Calculated properties

monoclinic PtB2S2 (P21/c) / r²SCAN / crystal density: 7.30 g/cc / cohesive energy (E_coh): 4.94 eV/atom / density of states at the Fermi level: 0.097 per eV per atom
cubic LuRuGa3 (Pm-3m) / r²SCAN / formation enthalpy: -0.60 eV/atom
vacancy-ordered double perovskite Cs2SnBr6 (Fm-3m), gap: HSE06, wavelength: 589, thickness: 500 / r2SCAN+rVV10 with independent particles and HSE06's gap, at 589 nm / refractive index at 589 nm (for photon energies below the direct gap): 1.96 / optical birefringence at λ = 589 nm (provided ħω is below the direct bandgap): 0.000
hexagonal Sr4Zn3F14 (P-62m) / a hybrid's calculation of manganese's light (HSE06 ΔSCF on r2SCAN+U's structure, scaled to measurement) / Mn²⁺ photoluminescence (PL) energy: 2.07 eV
hexagonal TbRhP(10-11) (P-6m2) / RPBE / RPBE ΔE_ads(*C): 2.77 eV
inverse perovskite LiBaH3 / r2SCAN+rVV10 / crystal density: 3.88 g/cc / energy relative to the most stable decomposition products: -65 meV atom⁻¹ / cohesive energy (E_coh): 2.82 eV/atom; vs experiment: density = 3.756 g/cm³ (perovskite, X-ray powder diffraction)
rhombohedral SrCa2V2O8 (R-3) / r²SCAN / volume per atom: 13.1 Å³/atom
TiN/1.8 nm HfO2/0.7 nm SiO2 gate stack (cap plane: 3 Zr, O-plane vacancies: 3, contact-plane vacancies: 4) / VASP (PBE) / threshold gate voltage: 0.259 V / channel carrier density ns: 6.70 10¹²/cm² / Φm,eff: 4.46 eV
orthorhombic Li2SO4 (Fddd) / r²SCAN / volume per atom: 10.0 Å³/atom; vs experiment: Li2SO4 (P21/c): volume = 11.70 Å³/atom (diffraction)
rhombohedral K4Au7Ge2(01-15) (R-3m) / GGA-PBE / surface energy γ: 0.36 J/m²
ThRh (Cmcm) / r²SCAN / theoretical band gap Eg: 0.00 eV; vs experiment: band gap = 0 eV (B_f, a metal, no gap)
LiTlCl4 (P21/c) / r2SCAN+rVV10 / volume per atom: 23.7 Å³/atom
tetragonal LuCuOSe (P4/nmm) / r2SCAN+rVV10 / formation enthalpy: -2.15 eV/atom
trigonal Mg2ThN2(10-10) (P-3m1) / r²SCAN / surface energy γ: 0.92 J/m²
triclinic ordered NbO2Br0.5Cl0.5 (P-1) / HSE06 / theoretical band gap Eg: 2.68 eV
MgRuSi (P4/nmm) / r²SCAN / formation enthalpy: -0.51 eV/atom
trigonal K5Na(IO3)6 (P3) / r²SCAN / crystal density: 4.00 g/cc / energy relative to the most stable decomposition products: 12 meV atom⁻¹ / cohesive energy (E_coh): 3.12 eV/atom
cubic Po (Pm-3m) / r2SCAN+rVV10 / crystal density: 9.52 g/cc / energy relative to the most stable decomposition products: 24 meV atom⁻¹ / cohesive energy (E_coh): 2.44 eV/atom / density of states at the Fermi level: 0.56 per eV per atom; vs experiment: density = 9.31 g/cm³ (simple cubic, 298 K), cohesive energy = 34.5 kcal/mol (298 K)
tetragonal Na2Mg2Hf6Tc5 (I4/mmm) / r2SCAN+rVV10, from the elastic constants / vL (polycrystal): 3.52 km s⁻¹ / shear-wave speed in the polycrystal: 1.95 km s⁻¹ / Debye temperature (TD) derived from the elastic tensor: 222 K
orthorhombic La2Rh2Pb (Cmmm) / r²SCAN / crystal density: 9.29 g/cc / energy relative to the most stable decomposition products: 0 meV atom⁻¹ / cohesive energy (E_coh): 5.09 eV/atom / density of states at the Fermi level: 0.61 per eV per atom
hexagonal HfRe2 (P63/mmc) / GGA-PBE / volume per atom: 17.4 Å³/atom
cubic TbCu4In (F-43m) / r²SCAN (remark: 4f levels left out) / theoretical band gap Eg: 0.00 eV
orthorhombic Cu2ZnSiS4 (Pnma) / r²SCAN / crystal density: 3.95 g/cc / cohesive energy (E_coh): 3.87 eV/atom; vs experiment: Cu2ZnSiS4 (orthorhombic wurtz-stannite, Pmn21): density = 3.97 g/cm³ (calculated from X-ray cell)
triclinic RbVO2(IO3)2 (P-1) / r²SCAN / formation enthalpy: -1.22 eV/atom
Sr2MgZnF8 (Cm) / r2SCAN+rVV10 / formation enthalpy: -3.75 eV/atom
tetragonal ordered Ca2SbBr0.5Cl0.5 (I-4m2), ion: Ca, by: vacancy / the learned potential PET-MAD (on structures that it relaxed and DFT didn't) / Ca vacancy migration barrier from a machine-learned potential: 0.78 eV / ML-potential V_Ca diffusion barrier E_mig for transport in all three directions: 1.37 eV
monoclinic BaBr2·H2O (P21/m) / DD-r2SCANH with spin-orbit coupling / theoretical band gap Eg: 7.14 eV
crystal of Cu2O grown at anion share 0.4 and a temperature of 900 °C, with nitrogen doping of 10^18 per cm³ / our DFT code (r2SCAN) / log₁₀(compensating charge density/cm⁻³): 16.24
ZrO2: monoclinic ZrO2 with 2 H added, structure 93cd65 / our DFT code (PBEsol) / energy change from the start: -0.84 eV
orthorhombic BaMg2Pt (Cmcm) / r2SCAN+rVV10 / formation enthalpy: -0.59 eV/atom
monoclinic Pb3Ta2Nb2O13 (Cm) / r²SCAN / formation enthalpy: -2.56 eV/atom
GaAs–GaP mixed crystal with 10% GaP and Hg impurities at a density of 10^18.3 cm⁻³ (growth conditions: 800 °C, anion share 0.9) / VASP (PBEsol with hybrid band edges) / log10 of the solid solubility limit in atoms/cm³: 18.37 / supersaturation Δμ: -0.0302 eV